When orthorhombic AlAu (space group Pnma) is calculated with vdW-DF-C09 (remark: doubtful: it relaxed to a cell whose proportions differ from the given one's by over 8%), the atomic volume is 17.2 Å3/atom. We ran LDA on monoclinic Al3GaAs2PSb (space group Pm) and found that its atomic volume is 23.1 Å3/atom. When hexagonal Nb2Si (space group P-62m) is calculated with HSE06, the atomic volume is 16.3 Å3/atom. When rhombohedral BiBa2SbO6 is calculated with MACE-MPA-0 (machine-learned potential), the atomic volume is 16.3 Å3/atom. Experimentally, it has a volume of 15.66 Å³/atom (diffraction). When tetragonal NiMoGe2 (space group P4mm) is calculated with r²SCAN, the atomic volume is 15.4 Å3/atom. When Mg3Ir2RhGa3 (space group P-62m) is calculated with SG4, the atomic volume is 15.3 Å3/atom. When trigonal Sc2O2Se (space group P-3m1) (uniaxially strained by -3% along [0001]) is calculated with rVV10, the atomic volume is 14.6 Å3/atom. We ran r2SCAN+SOC on Nb3V3Ir2 (space group R32) and found that its atomic volume is 15.3 Å3/atom. When tetragonal MoGe (space group P4/nmm) is calculated with HSE06, the atomic volume is 14.9 Å3/atom. When cubic Sn3CaSe4 (space group Pm-3m) is calculated with HISS, the atomic volume is 26.9 Å3/atom. We ran HSE06 on Ag7Sn (space group Fm-3m) (+1.5% biaxial strain in the (111) plane) and found that its atomic volume is 18.6 Å3/atom. When trigonal AlInBaGe2 (space group P3m1) is calculated with WC, the atomic volume is 26.2 Å3/atom. We ran HSE06 on tetragonal NiVTi2 (space group P4/mmm) and found that its atomic volume is 14.0 Å3/atom. When L21 AlCo2Cr is calculated with r²SCAN, the atomic volume is 11.4 Å3/atom. When trigonal GaBNP (space group P3m1) is calculated with PET-OMAD-S (machine-learned potential), the atomic volume is 11.8 Å3/atom. We ran r²SCAN on trigonal BaK2O2 (space group P-3m1) and found that its atomic volume is 21.2 Å3/atom.